Compound  Symmetry  Case  observed  Functional  Calculated VBM–CBM gap [eV]
SnGeSi6  P-42m, tetragonal  -2.4% (001) biaxial strain  -  r2SCANh  0.47
CuAu-ordered GaAlAs2  P-4m2, tetragonal  -2.25% (100) biaxial strain  -  DD-r2SCANH  1.67
In2GaAl2As5  I-4m2  on the lattice of In2GaAl2P5  -  DFT (LDA)  1.11
SnSi2  I4_1/amd, tetragonal  -  -  TASK  0.55
Sc3AlN4  C2/m  -  -  LAK  0.94
DyRuSi3  I4mm  -  -  HSE12s  0.00
SrPdSb  P-6m2, hexagonal  +3% strain along [1-100], no Poisson relaxation  -  r2SCAN-L  0.00
InGa3N4  R3m  +2.25% shear strain between [1-100] and [11-20]  InGa3N4 (alloy, P63mc): band gap 2.55 eV (film, 105 nm, 295 K, optical transmission)  r2SCAN+D4  0.91
CdAlGaSe3Te  P1, triclinic  -  -  DFT-HSE06  2.52
LiRhSe2  R-3m, rhombohedral  -  -  HSEsol  1.47
SrAg2Zn  R3m, rhombohedral  -  -  rMS-RPBEl  0.00
Ba3As5PN8O6  P1  -  -  DD-RSH-CAM+SOC  6.08